Calculated properties

We ran PBEsol on YSc2InN4 in I-4m2 and found that its formation energy is -1.42 eV per atom.

When Mn2ZrPbO6 in R3 is calculated with MACE-MPA-0 (machine-learned potential), the average volume per atom is 12.8 Å³/atom.

We ran PBE on InNaO in P4/mmm and found that its length of lattice vector a is 3.417 Å, its length of lattice vector c is 4.511 Å, its mass density is 4.848 g/cc, its mean nearest-neighbour (NN) spacing is 2.309 Å, its minimum first-shell distance around O is 2.256 Å and its longest O–neighbour distance in the first coordination sphere is 2.416 Å.

We ran LDA on MoW3 in Fm-3m and found that its density of states within about 0.2 eV of the Fermi energy is 0.514 states/eV per atom and its average vF is 5.245 10⁵ m/s.

We ran PBE on β-cristobalite silica in I-42d ((001) in-plane biaxial strain of +1.5%, no out-of-plane cell relaxation) (remark: without LO-TO splitting) and found that its highest-frequency Γ mode without LO–TO splitting is 1113 cm⁻¹. Experiment gives unstrained SiO2 (rutile (stishovite), P42/mnm) a highest zone-centre phonon of 967 cm⁻¹ (Raman scattering).

We ran LDA on HfTa2C3 in Immm (-1.5% biaxial strain in the (001) plane) and found that its density of states within about 0.2 eV of the Fermi energy is 0.275 states/eV per atom, its E_strain is 12.10 meV atom⁻¹ and its mean biaxial stress (tension positive) is -11.25 GPa.

When ordered TaW0.5Mo0.5Se4 in P3m1 (+1.5% [11-20] uniaxial strain, lateral dimensions fixed) is calculated with LDA, the calculated electronic band gap is 0.00 eV.

We ran PBE on zinc-blende InSb in F-43m (remark: without LO-TO splitting) and found that its highest-frequency Γ mode without LO–TO splitting is 164 cm⁻¹. Measurements on it find a highest zone-centre phonon of 184.8 cm⁻¹.

We ran LDA on CdSn5O6 in P4mm (in the MgSn5O6 lattice) (remark: doubtful: the gap is so narrow that the bands may be crossed or inverted) and found that its calculated smallest direct gap is 0.948 eV.

We ran PBEsol on SrMgCuAs2 in P3m1 and found that its formation energy is -0.62 eV per atom.

When a nanosheet of indium(I) iodide (InI) (uniaxially strained in-plane by +0.5%, normal to a shortest lattice vector) is calculated with PET-OMAD-S (machine-learned potential), the lowest zone-centre optic mode frequency (negative when imaginary) is 24.47 cm⁻¹.

We ran PBEsol on RuCoSi2 in P2_1 and found that its average volume per atom is 11.9 Å³/atom.

We ran MACE-MPA-0 (machine-learned potential) on B2 ruthenium aluminide (under biaxial strain of -2.4% in the (001) plane) and found that its lowest zone-centre optic mode frequency (negative when imaginary) is 304.7 cm⁻¹.

When Ba2BiNbO6 in P4/mmm is calculated with PBE, the elastic constant C33 is 208.8 GPa and the elastic constant C44 is 41.14 GPa.

When MoSeTe in Imm2 (Imm2-type order, 65% pairs of dissimilar atoms) is calculated with PBE+D2 (remark: doubtful: it includes the strain energy of another functional's geometry), the formation energy is -0.44 eV per atom.

We ran PBE+D3(BJ) on Hf3ZrSe8 in C2/m (-2.4% biaxial strain in the (100) plane) and found that its length of lattice vector a is 25.28 Å, its lattice constant b is 3.635 Å, its length of lattice vector c is 6.282 Å, its mass density is 7.475 g/cc, its mean nearest-neighbour (NN) spacing is 2.650 Å and its minimum first-shell distance around Se is 2.648 Å.